With rev-vdW-DF2, we obtain for FeB2N3 [#155] (under biaxial strain of -0.8% in the (0001) plane) a volume of 8.9 Å³ per atom.
When unstrained Sc3BSn (Pm-3m) is measured, the volume is 19.10 Å³/atom (diffraction). With GGA-PBE, we obtain for Sc3BSn [#221] (ε_[111] = -1%, uniaxial) a volume of 20.1 Å³ per atom.
Calculations on YSc2Ga2N5 [#160] with r²SCAN yield a volume of 11.3 Å³ per atom.
As measured, unstrained FeCr2S4 (Fd-3m) has a volume of 17.83 Å³/atom (diffraction). Calculations on FeCr2S4 (iron chromium sulfide) [#227] (ε_[110] = +2.4%, uniaxial) with GGA-PBEsol yield a volume of 16.4 Å³ per atom.
When PbFCl (P4/nmm) is measured, the volume is 20.40 Å³/atom (diffraction). Calculations on matlockite PbFCl with GGA-PBEsol yield a volume of 20.7 Å³ per atom.
Calculations on CdPb3Te4 [#221] with GGA-PBEsol yield a volume of 31.9 Å³ per atom.
Experiment gives NiSi (Pnma) a volume of 12.09 Å³/atom (diffraction). With PET-OMat-S (machine-learned potential), we obtain for NiSi (nickel monosilicide) [#59] a volume of 11.6 Å³ per atom.
Calculations on AuO2 (gold dioxide) [#69] (under biaxial strain of -3% in the (001) plane) with r²SCAN+rVV10 yield a volume of 15.2 Å³ per atom.
Calculations on CuAu-type InGaAs2 with PET-MAD-S 1.6 (machine-learned potential) yield a volume of 25.6 Å³ per atom.
With GGA-PBE, we obtain for Ti3PtSi4 [Pm] (+0.5% uniaxial strain along [010]) a volume of 14.9 Å³ per atom.
With GGA-PBE, we obtain for HfTiGe2 [#51] (under biaxial strain of +1.5% in the (001) plane) a volume of 17.8 Å³ per atom.
With GGA-PBE, we obtain for GdHf2Ge2 [I4/mmm] a volume of 21.9 Å³ per atom.
With GFN1-xTB (tight binding), we obtain for W3SnSSe7 [P3m1] (remark: doubtful: it relaxed to a cell whose proportions differ from the given one's by over 8%) a volume of 18.8 Å³ per atom.
When MoPO5 (Cc) is measured, the volume is 12.23 Å³/atom (300 K, diffraction). Calculations on MoPO5 [#85] with GGA-PBEsol yield a volume of 11.6 Å³ per atom.
With GGA-PBE, we obtain for ZnSc2Se4 [#121] a volume of 29.1 Å³ per atom.
With DFT-LDA, we obtain for Sn4CSi3 [#25] a volume of 23.6 Å³ per atom.
With DFT-LDA, we obtain for MgSnSb2 [#160] a volume of 33.4 Å³ per atom.
With PBE+D3(BJ), we obtain for W4S5Se3 [P3m1] (-1% biaxial strain in the (0001) plane) a volume of 18.0 Å³ per atom.
With MACE-MPA-0 (machine-learned potential), we obtain for Cs2FeCdGe6N6 [#225] a volume of 32.2 Å³ per atom.
With DFT-LDA, we obtain for TaNbCo6 [P4/mmm] (+1.2% biaxial strain in the (100) plane) a volume of 11.3 Å³ per atom.
Measurements on unstrained SrNbO3 (Pnma) find a volume of 13.07 Å³/atom (diffraction). Calculations on cubic perovskite SrNbO3 [#221] (under biaxial strain of +2.4% in the (001) plane) with PET-OMat-S (machine-learned potential) yield a volume of 14.2 Å³ per atom.
With GFN1-xTB (tight binding), we obtain for Si5GeN8 [#6] (ε_[010] = -2.4%, uniaxial) a volume of 11.4 Å³ per atom.
Calculations on RuCoSi4 [#166] (at 6 gigapascals) with GGA-PBEsol yield a volume of 13.2 Å³ per atom.
With GGA-PBEsol, we obtain for NaBi [P4/mmm] a volume of 27.8 Å³ per atom.
Experimentally, MnNi (Pm-3m) has a volume of 13.23 Å³/atom (diffraction). Calculations on B2 MnNi [#221] with GGA-PBE yield a volume of 12.4 Å³ per atom.
With GGA-PBEsol, we obtain for LaYO3 (lanthanum yttrium oxide) [#164] (under biaxial strain of -3% in the (0001) plane) a volume of 14.2 Å³ per atom.
Calculations on γ-Nb4N3 [I4/mmm] with GGA-PBEsol yield a volume of 11.7 Å³ per atom.
Calculations on Co4InFeO7 [P63/mmc] with PBE+U yield a volume of 12.3 Å³ per atom.
With GGA-PBE, we obtain for Heusler Co2MnGa (ε_[110] = +1.5%, uniaxial) a volume of 11.7 Å³ per atom.
Calculations on Sr2TiSnO6 [#87] (under biaxial strain of +2.4% in the (001) plane) with optB88-vdW yield a volume of 13.4 Å³ per atom.
Calculations on Tl5Bi3 [I4/mcm] with DFT-LDA yield a volume of 29.1 Å³ per atom.
Calculations on TaMnB2 [#38] with GGA-PBEsol yield a volume of 9.7 Å³ per atom.